[r²SCAN] NiSi5P4 (P21, no. 4): density = 3.01 g/cm³, energy above competing phases = 26 meV/atom, cohesive energy = 4.38 eV/atom
[HSE06] Hg5CdS6 (P31m): net magnetic moment = 0.00 μB per atom
[r²SCAN] Be3MoN4 (P-43m, no. 215), (111) facet, same orientation, cut at a different position (remark: may be polar): surface energy = 2.83 J/m²
[r²SCAN] LiGe (I41/amd, no. 141): width of the hyperbolic range of photon energy = 0.00 eV, chroma C* = 3, lightness L* = 79, redness a* = 2, yellowness b* = -3, least plasma energy over polarisations = 4.58 eV
[r²SCAN] CaSc4B4ON2 (P-3m1, no. 164): bulk modulus = 177 GPa
[r2SCAN with the gap of HSE06, with independent particles] chalcopyrite GaAlAs2 (I-42d): highest principal refractive index at 1310 nm = 3.11
[MPB, on r2SCAN with the gap of HSE06] BeTaBO5 (P21/c, no. 14): shortest wavelength at which a waveguide's dispersion is anomalous = 615 nm
[Boltzmann equation in PET-MAD, on a structure that the potential relaxed and DFT didn't, with Al's mass set to 39.5] AlPON2 (C2/m), temperature: 300, grain: 20, mass of: Al, mass: 39.5: mean lattice thermal conductivity at 300 K by the Boltzmann equation in a learned potential, with one element's mass changed = 51.98 W/(m K), lattice thermal conductivity in its best direction at 300 K by the Boltzmann equation in a learned potential, with one element's mass changed = 69.44 W/(m K), lattice thermal conductivity in its worst direction at 300 K by the Boltzmann equation in a learned potential, with one element's mass changed = 36.65 W/(m K), ratio of the best direction's lattice thermal conductivity to the worst's at 300 K by the Boltzmann equation in a learned potential, with one element's mass changed = 1.89, mean lattice thermal conductivity with one isotope of each element at 300 K by the Boltzmann equation in a learned potential, with one element's mass changed = 52.02 W/(m K), mean width of the phonons, as a share of their frequency, at 300 K by the Boltzmann equation in a learned potential, with one element's mass changed = 0.62 %
[HSE06+D3] gallium monosulfide (C2/m, no. 12): formation energy = -0.73 eV per atom [measured: GaS (hexagonal, P63/mmc): formation enthalpy = -209.2 kJ/mol (298 K)]
[G0W0 from r2SCAN] LaNiSbO6 (P312), start: r²SCAN: least direct gap by G0W0 from r2SCAN = 2.91 eV, excess of the least direct gap over the band gap by G0W0 from r2SCAN = 0.00 eV
[r2SCAN+U] Fe8O9 (P-1, no. 2): bulk modulus = 157 GPa
[r2SCAN+U] hausmannite (manganomanganic oxide): volume = 11.3 Å³ per atom [measured: volume = 11.16 Å³/atom (diffraction)]